Q: What does r2SCAN give for lead tin selenide (Pb5SnSe6) (space group P2/m, No. 10) (+0.8% isotropic strain within the (010) plane)?
A: The a-axis length is 7.605 Å, the lattice parameter b is 4.320 Å, the lattice parameter c is 10.76 Å, the calculated density is 7.652 g/cm3, the mean nearest-neighbor separation is 3.072 Å and the minimum distance from Sn to its nearest neighbors is 3.042 Å.

Q: What does r2SCAN give for BiPFe2O6 (space group R3m, No. 160) (magnetic ordering: ferromagnetic)?
A: The magnetic moment per atom is 0.60 μB per atom.

Q: What does r2SCAN give for Sn3MoSe4Te4 (space group P3m1, No. 156)?
A: The N(E) within ~0.4 eV of EF is 0.456 states/eV per atom.

Q: What does PBEsol give for Bi4O4TeSe (space group Cmmm, No. 65) (under uniaxial strain of -1% in the [010] direction)?
A: The average volume per atom is 19.0 Å^3/atom.

Task: estimate the r2SCAN result for ordered RuGe0.75Si0.25 (space group R3, No. 146) (-1.5% isotropic strain within the (0001) plane).
Answer: strain component in the direction normal to (0001) 0.924 %

As measured, unstrained SiC (α, wurtzite, P63mc) has an electron mass of 0.6 m_e.
Task: estimate the LDA result for 21R-silicon carbide (+1.5% isotropic strain within the (11-20) plane).
Answer: CBM effective mass 0.51 m_0

Task: estimate the LDA result for the Fe-Co-Pd compound Fe2CoPd (space group I4/mmm, No. 139).
Answer: N(E) within ~0.2 eV of EF 1.010 states/eV per atom, mean Fermi speed 3.099 10⁵ m/s, spin polarization around the Fermi energy -60.75 % and largest single-site spin moment (m_max) 2.662 μ_B

Q: What does PBE give for CsCrP2Se7 (space group C2, No. 5) (under uniaxial strain of +1% in the [100] direction)?
A: The average volume per atom is 31.9 Å^3/atom.

Q: What does GFN1-xTB (tight binding) give for Mo2SSe3 (space group P3m1) (+1.5% biaxial strain in the (0001) plane) (remark: doubtful: it relaxed to a cell whose proportions differ from the given one's by over 8%)?
A: The strain-induced change in total energy is 4.172 meV per atom and the direction-averaged in-plane stress σip (positive for tension) is 2.267 GPa.

Task: estimate the PBEsol result for ordered LiCd0.5Zn0.5P (space group R3m, No. 160) (-2% isotropic strain within the (0001) plane).
Answer: frequency of the lowest Γ-point optical mode (negative values denote imaginary frequencies) 81.07 cm⁻¹

Q: What does PBE+U give for Li6EuAl6 (space group C2/m)?
A: The ΔEf is -0.17 eV per atom.

Task: estimate the PBEsol result for In4Ga2PAs5 (space group C2) (+0.75% biaxial strain in the (001) plane).
Answer: strain-induced change in total energy 0.686 meV per atom and direction-averaged in-plane stress σip (positive for tension) 0.610 GPa

Task: estimate the PBE result for Al2Cu (space group I4/mmm) (+2% uniaxial strain along [100], other dimensions held) (remark: doubtful).
Answer: strain-induced change in total energy 2.859 meV per atom

Task: estimate the PET-MAD-S 1.6 (machine-learned potential) result for lithium lutetium aluminum selenide (LiLu4AlSe8) (space group F-43m, No. 216) (+2.4% isotropic strain within the (110) plane).
Answer: average volume per atom 26.4 Å^3/atom

Q: What does rVV10 give for cadmium tin oxide (CdSnO2) (space group P4mm, No. 99)?
A: The CBM effective mass is 0.41 m_0.

Task: estimate the PBE result for Na2BaMgPNO8 (space group P3, No. 143) (under uniaxial strain of +1.2% in the [11-20] direction).
Answer: lattice parameter c 7.274 Å, calculated density 3.672 g/cm3, mean nearest-neighbor separation 1.734 Å, minimum distance from N to its nearest neighbors 1.321 Å, longest N bond length in the first coordination shell 1.439 Å and mean transverse normal strain -0.381 %

Measurements on Hf (P63/mmc) find a volume of 22.38 Å³/atom (diffraction).
Q: What does r2SCAN give for hcp Hf (space group P63/mmc)?
A: The average volume per atom is 22.3 Å^3/atom.

Task: estimate the optB88-vdW result for the Ti-Mo compound TiMo (space group Cmmm, No. 65).
Answer: ΔEf -0.11 eV per atom

Q: What does rev-vdW-DF2 give for Ge2SbGaTe5 (space group P3m1, No. 156) (-1.5% isotropic strain within the (0001) plane)?
A: The average volume per atom is 28.0 Å^3/atom.

Task: estimate the HSE06 result for chromium platinum telluride (CrPtTe4) (space group P2/m, No. 10) (pressure: 8 GPa).
Answer: magnetic moment per atom 0.48 μB per atom

Q: What does PBE give for NdGeSi (space group Imma, No. 74) (-1.5% isotropic strain within the (001) plane) (remark: doubtful)?
A: The N(E) within ~0.2 eV of EF is 1.300 states/eV per atom, the spin polarization around the Fermi energy is 65.46 % and the strain-induced change in total energy is 1.013 meV per atom.

Task: estimate the PBE+U result for SrMn2Ge2O8 (space group P1, No. 1).
Answer: largest single-site spin moment (m_max) 3.870 μ_B

Task: estimate the HSE06 result for B2NSb (space group P-6m2, No. 187).
Answer: calculated Eg 0.00 eV

Task: estimate the SevenNet-l3i5 (machine-learned potential) result for Sn2ZrTiO6 (space group Amm2) (remark: without LO-TO splitting).
Answer: highest phonon wavenumber at q = 0 (without LO–TO splitting) 833 cm⁻¹